ottemannite Sn₂S₃ by DFT-LDA → hole conductivity effective mass (directional harmonic mean) 0.779 m0
GaBAsSb [#160] by GGA-PBEsol → CBM effective mass 0.30 m0
CdSiTe₂ [#187], on the lattice of CdSiSe2 by LDA+SOC (remark: doubtful) → electronic DOS in a window of about ±0.2 eV centered on the Fermi energy 0.137 states/eV per atom
PbCdS₂ [#160] by revPBE → theoretical band gap 1.27 eV
La₂O₃ [#191], started as P-62m by HSE06@PBE → theoretical band gap 3.07 eV [experiment: La2O3 (P-3m1): band gap 6.0 eV (indirect, approximate)]
Na₂BiSbO₆ [#146], +0.5% biaxial strain in the (0001) plane by SCAN (remark: doubtful: the cell isn't fully relaxed) → hole conductivity effective mass (directional harmonic mean) 5.707 m0, ΔE vs. the undeformed cell 0.461 meV/atom, ⟨σ∥⟩ (tension positive) 1.279 GPa
cubic CdZrO₃ by MACE-MPA-0 (machine-learned potential) → K0 158 GPa
InGaO₃ [#12] by r²SCAN → volume per atom 11.5 Å^3/atom [experiment: InGaO3 (P63/mmc): volume 11.42 Å³/atom (diffraction)]
HfW₂S₃Se₃, sheet, +1% biaxial strain in its plane by GGA-PBEsol → lowest zone-centre optic mode frequency (negative when imaginary) 60.89 cm-1
ordered Hf₀.₅Zr₀.₅O₂ [#115], -1.6% uniaxial strain along [110] by DFT-LDA → volume per atom 10.6 Å^3/atom
ordered Sc₀.₅Ga₀.₅N [#5] by r2SCANh → theoretical direct band gap 2.929 eV
GaB₂N₂P [#156] by r²SCAN → formation energy -0.38 eV atom⁻¹
SnSiO4 [C2/m], +2% biaxial strain in the (100) plane by DFT-LDA → theoretical band gap 2.49 eV
Sr2TiNbO6 [P4/mmm], +1.6% uniaxial strain along [100] by GGA-PBE → electronic DOS in a window of about ±0.2 eV centered on the Fermi energy 0.208 states/eV per atom, ΔE vs. the undeformed cell 2.671 meV/atom, σ (uniaxial, tension positive) 4.315 GPa
ordered Si₀.₈₇₅Ge₀.₁₂₅ [#215], +2.4% biaxial strain in the (001) plane by GFN1-xTB (tight binding) → volume per atom 22.8 Å^3/atom
Zn6Bi3As [R-3m] by PET-MAD-S 1.6 (machine-learned potential) → elastic stiffness constant C44 6.86 GPa, Poisson's ratio (Voigt–Reuss–Hill average) 0.436, longitudinal wave speed cL in a polycrystal 2.824 km/s, transverse wave speed cT in a polycrystalline solid 0.954 km/s, elastic Debye temperature θD 110.0 K